Calculated properties

Within r2SCAN+rVV10, calibrated, Sb(SO4)F (P21/m) is found to have a δ_IS(¹²¹Sb) of -7.88 mm/s.
Within HSE06, CsKI2 (Fm-3m) is found to have a calculated band-gap energy of 4.60 eV.
Within vdW-DF3-opt2, monoclinic ZrO2 (P21/c) is found to have a calculated band-gap energy of 3.60 eV. Experiment gives it a band gap of 5.5 eV.
Within r2SCAN+rVV10, Sn2SeS3 (R-3m) is found to have a ΔE_f of -0.49 eV/atom.
Nb2BP (P6_3/mmc) was studied in PBE, where its mass density equals 6.65 g/cm3, its decomposition energy (negative if stable) equals 48 meV/atom, its atomisation energy per atom equals 6.80 eV/atom and its total density of states (TDOS) at E_F equals 0.30 per eV per atom.
Within PBEsol, harmonic, K2HfCl6 (I4/m) is found to have a lowest zone-centre optic phonon wavenumber calculated with PBEsol (negative when imaginary) of 13 cm-1, a PBEsol maximum zone-center phonon frequency without the nonanalytic term of 327 cm-1, a PBEsol frequency of the softest cell-doubling mode (negative values denote imaginary modes) of -14 cm-1, a most negative imaginary-mode wavenumber calculated with the PBEsol functional (0 if none) of -14 cm-1 and an ω_max (PBEsol phonons) of 327 cm-1.
chalcopyrite CuGaS2 was studied in r2SCAN, where its mass density equals 4.41 g/cm3, its decomposition energy (negative if stable) equals -79 meV/atom and its atomisation energy per atom equals 3.87 eV/atom. Experiment gives CuGaS2 (I-42d) a density of 4.35 g/cm³ (chalcopyrite).
Within r2SCAN+D4, PtBr2 (P2_1/c) is found to have a ΔE_f of -0.28 eV/atom. Measurements on PtBr2 (phase not stated) find a formation enthalpy of -19.2 kcal/mol (298 K).